Computed values

[rev-vdW-DF2] silicon diselenide (SiSe₂) (P-3m1): volume = 22 Å³ per atom [experiment: SiSe2 (Ibam): volume = 28.28 Å³/atom (diffraction)]